* zinc blende cadmium monosulfide(110) slab, film 6.3 angstroms in thickness: PBE electron affinity 4.15 eV [measured: CdS (P63mc): electron affinity 4.8 eV (single crystal, photoemission)]
* Cu2InAlO4 [P-3m1], (10-10) surface, 13.3 Å film: PBEsol electron affinity 4.51 eV
* PbO [P4/nmm], sheet, 4 layers: LDA electron affinity 3.29 eV
* Ga4Te2SeS, free-standing 2D crystal: PBE (remark: doubtful) electron affinity 4.18 eV
* K2S (dipotassium monosulfide) [Fm-3m], (111) slab, film 12.9 angstroms in thickness: r2SCAN electron affinity 0.78 eV
* beta-carborundum(110) slab, 7.7-Å-thick slab passivated with hydrogen: r2SCAN electron affinity 2.89 eV
* ordered Si0.5Ge0.5O2(100) slab [P-421m], film 8.7 angstroms in thickness: PBE+D3(BJ) electron affinity 5.53 eV
* GeSe (germanium(II) selenide), free-standing 2D crystal: PBEsol electron affinity 3.48 eV
* CuPt-ordered InAlP2 [R3m], (11-20) surface, 6.1 Å film: WC electron affinity 5.01 eV
* SnS (stannous sulfide) [Pnma], (010) slab, film 8.0 angstroms in thickness: PBEsol electron affinity 4.08 eV [measured: SnS (Pnma): electron affinity 3.65 eV (single crystal, 300 K, XPS and IPES)]
* InTe (indium(II) telluride) [R3m], free-standing 2D crystal, 1 monolayer: RPBE+D3 electron affinity 3.86 eV
* Al5PAs4 [Imm2], (100) surface, 6.0 Å film: PBEsol electron affinity 5.17 eV
* ZnWO4 [P2/c], (001) surface, 9.9 Å film: LDA electron affinity 5.07 eV
* HfZrSeS5 [Pm], free-standing 2D crystal, layer count 2: PBE+D3(BJ) (remark: doubtful) electron affinity 4.90 eV
* InTiF4(110) slab [P-43m], film 7.3 angstroms in thickness: PBEsol (remark: doubtful: the cells may differ in a second way, such as a distortion that only some of them made, so their differences needn't come from the stated change) electron affinity 2.94 eV
* W2MoS3Se3 [Cm], free-standing 2D crystal, 1 monolayer: r2SCAN+rVV10 (remark: doubtful) electron affinity 3.68 eV
* ordered Mg0.5Cd0.5S(11-20) slab [R3m], film 8.1 angstroms in thickness: LDA electron affinity 4.15 eV
* H4CdZnO4 [P2/m], free-standing 2D crystal, layer count 2: rev-vdW-DF2 electron affinity 2.30 eV
* AlN [Fm-3m], (110) surface, 10.0 Å film: PBEsol electron affinity 3.47 eV [measured: AlN (wurtzite, P63mc): electron affinity 1.9 eV (298 K)]
* beta-mercury(II) sulfide(110) slab [F-43m], film 4.2 angstroms in thickness: PBEsol+D3(BJ) electron affinity 4.37 eV
* M'-type yttrium orthotantalate(010) slab, film 16.3 angstroms in thickness: PBEsol electron affinity 3.57 eV
* ordered Sn0.5Si0.5O2(100) slab [I-4], film 7.9 angstroms in thickness: HSEsol electron affinity 4.95 eV
* NaZnP(100) slab [P4/nmm], film 12.0 angstroms in thickness: HSEsol electron affinity 2.69 eV
* Li3AuS2 [Ibam], (010) surface, 16.9 Å film: PBEsol electron affinity 2.12 eV